Calculated properties

According to hybrid DFT (HSE06), Ge2TeI2 (R-3m) has a calculated E_g of 1.67 eV.
At the DFT (r2SCAN) level, WV2O6 (P42/mnm, no. 136) shows a largest atomic magnetic moment of 1.42 Bohr magnetons, a magnetization of 0.00 T and an energy change from FM to the most stable non-FM ordering of -25 meV per magnetic atom. In experiments on it, the ordered moment is 0.9 μB (for V, neutron powder diffraction).
According to TASK, AlAsO4 (Cmmm, no. 65) has a calculated E_g,dir^TASK − E_g,fund^TASK of 0.00 eV.
At the r²SCAN+rVV10 level, NdOF (Pnma) shows a bulk modulus B_0 of 135 GPa.
At the DFT (r2SCAN) level, MgGe2O5 (Pnma, no. 62) shows a magnetization M of 0.00 Bohr magnetons per atom.
According to DFT (r2SCAN), the (10-11) surface of RhRuTc6Y4 (P-3m1, no. 164) has a surface energy of 2.09 J/m2.
According to Boltzmann equation in PET-MAD, on a structure that the potential relaxed and DFT didn't, with Pt's mass set to 58.7, PtCaO3 (Cmcm, no. 63) (temperature: 300, mass of: Pt, mass: 58.7) has a mean phonon thermal conductivity at 300 K from ML-potential Boltzmann transport with mass substitution on one element of 27.17 W/mK, an average κ_L at 300 K without isotope scattering (MLIP, BTE, one element's mass altered) of 27.67 W/mK, a mean relative phonon linewidth at 300 K (BTE, machine-learning potential, one element's mass changed) of 0.70 %, a proportion of lattice thermal conductivity due to intermode tunnelling at 300 K (Boltzmann transport, ML interatomic potential, modified mass for one element) of 1.01 %, a four-phonon scattering fraction for heat-carrying phonons at 300 K (BTE, MLIP, one element's mass changed) of 6.0 % and a mean free path above which phonons carry half of the heat at 300 K (Boltzmann transport equation, machine-learned potential, altered mass for one element) of 30.8 nm.
According to r²SCAN+U, NiGeO3 (C2/c, no. 15) has a mass density of 5.55 g/cm³ and an E_compound − E_competing phases of 27 meV atom⁻¹.
At the r²SCAN+rVV10 level, K5Cu2Cd4W4Te8Cl15 (R3) shows a magnetization M of 0.00 Bohr magnetons per atom.
At the Boltzmann equation in r²SCAN level, AgGa2Si2As5 (P21) shows a r2SCAN BTE coherent share of κ_lat at 300 K of 1.27 %, an anisotropy factor κ_lat(max)/κ_lat(min) at T = 300 K from the BTE with the r2SCAN meta-GGA of 1.24, a lattice thermal conductivity along the least conductive direction at 300 K (BTE, r2SCAN) of 7.93 W/mK, a r2SCAN BTE mode-averaged phonon linewidth normalized by frequency at 300 K of 0.74 %, a directionally averaged lattice thermal conductivity κ_L at 300 K from the r2SCAN phonon BTE of 8.59 W/mK and a r²SCAN κ_l,avg at T = 300 K and grain size d = 50 nm of 2.1 W/mK.
At the r²SCAN+D4 level, GeI2 (P63/mmc) shows a bulk modulus B_0 of 16 GPa.
At the r²SCAN+U level, NbTiO2 (R-3m, no. 166) shows a calculated E_g of 0.00 eV.